DFT results

Experiment gives bulk Ge2SSe (alloy, Pnma) a band gap of 1.28 eV (optical absorption).
Q: What does HSE06@PBE give for a sheet of monoclinic Ge2SSe (space group P21/m) (1 layer)?
A: The calculated band gap is 1.97 eV.

Task: estimate the PBE+D3(BJ) result for a sheet of monoclinic PdTaNbS6 (space group Cm) (1 layer).
Answer: average nearest-neighbour interatomic distance 2.403 Å, distance between the outermost atomic planes 3.673 Å, a-axis lattice constant 3.244 Å and unit-cell parameter b 18.07 Å